With r²SCAN, we obtain for tetragonal Zn2Mg4Ca (P4_2/mnm) a density of 2.85 g/cm³, a ΔE vs. competing phases of 17 meV/atom, a cohesive energy of 1.82 eV/atom and a DOS at the Fermi level of 0.55 per eV per atom.
Calculations on MgCdSi2P4 (I-4) with QSGW with the vertex yield an E_g (QSGW with vertex corrections) of 2.39 eV and a lowest direct QP bandgap (QSGW incl. vertex correction) of 2.39 eV.
Calculations on tetragonal Zn2SiSe4 (I-42m) with r²SCAN yield a volume of 24.0 A^3/atom.
With r²SCAN, we obtain for a (001) slab of tetragonal Ba5TlI4 (I4/m) a surface energy σ of 0.27 J/m2.
With r2SCAN, for the best-conducting or the mean polarisation, we obtain for TbZnSn (P63/mmc) (remark: above a zero of ε1 at 0.47 eV that is too damped to count) a first plasmon energy E_p (best-conducting or mean polarisation) of 13.78 eV.
Calculations on rhombohedral cadmium cyanamide (CdCN2) (R-3m) with DD-RSH-CAM with spin-orbit coupling yield a calculated difference between the lowest direct and fundamental band gaps (E_dir − E_g) in DD-RSH-CAM of 0.02 eV.
With r²SCAN, we obtain for BiCuOTe (P4/nmm) a bulk modulus of 75 GPa.
Calculations on orthorhombic GaCdAsS (Pca2_1) with r²SCAN yield a formation enthalpy of -0.61 eV/atom.
Calculations on tetragonal Pt4Rh5 (I4/mmm) with r²SCAN (remark: the magnetic order is undecided) yield a maximum atomic magnetic moment μ_max of 0.63 Bohr magnetons, a magnetization of 0.35 T, a spin polarization ratio at the Fermi energy (absolute value) of 31 % and an energetic preference for ferromagnetism over the lowest-lying alternative ordering of 2 meV per magnetic atom.
Calculations on rhombohedral IrLa6O12 (R-3) with Boltzmann equation in r2SCAN yield a fraction of the phonon thermal conductivity carried by interband tunneling at 300 K (r2SCAN BTE) of 9.35 % and a mean phonon Γ/ω (r2SCAN, 300 K) of 2.5 %.
Calculations on monoclinic V3TiO9 (C2/m) with r2SCAN+U yield a frequency of the lowest Γ-point optical mode of 65 cm-1.
With r²SCAN, we obtain for SiPN3 (P21) a bulk modulus of 147 GPa.
With HSE, we obtain for orthorhombic AlInSeS2 (Cmc2_1) a calculated smallest direct band-gap energy E_g,dir of 2.93 eV, a calculated band gap including spin-orbit coupling of 2.78 eV, a density of 3.70 g/cm³ and a ΔE vs. competing phases of 38 meV/atom.
With r2SCAN's bands fitted to HSE06's (with spin-orbit coupling), we obtain for tetragonal Be4CsP3 (P4/mmm) an E_g used (HSE06+SOC) of 1.39 eV.
With HSE, we obtain for K2Ce2Se5 (Cmce) a calculated smallest direct band-gap energy E_g,dir of 1.15 eV.
With r²SCAN, we obtain for hexagonal Al3ReY2 (P6_3/mmc) a density of 6.31 g/cm³, a ΔE vs. competing phases of -8 meV/atom, a cohesive energy of 4.93 eV/atom and a DOS at the Fermi level of 0.39 per eV per atom.
With r2SCAN+rVV10, we obtain for a (210) slab of cubic TiMg6O8 (Fm-3m) a surface energy σ of 1.89 J/m2.
Calculations on a (101) slab of monoclinic Sc2Dy3S7 (C2/m) with r²SCAN yield a surface energy σ of 0.69 J/m2.
With HSE, we obtain for cubic SnIn4Se4 (Pa-3) a calculated band gap of 1.62 eV. When it is measured, the band gap is 1.6 eV (powder, diffuse reflectance UV-visible spectroscopy).
With r2SCAN+rVV10, we obtain for a (011) slab of orthorhombic Ba2KO (Cmme) (remark: perhaps lowered by a distortion) a surface energy σ of 0.22 J/m2.
With r2SCAN, from the optical spectrum, we obtain for Co3Nb2Si Laves phase a ħω_p (Drude) of 2.41 eV.
Calculations on a (01-12) slab of trigonal Ti2HfN3 (P-3m1) with r²SCAN yield a work function Φ of 2.45 eV.
With r2SCAN+rVV10, we obtain for monoclinic VBa2S4 (P2_1/m) a formation enthalpy of -1.91 eV/atom.
With r2SCAN+rVV10, we obtain for a (11-20) slab of trigonal AlSiCN (P3m1) an ionization energy of 5.40 eV.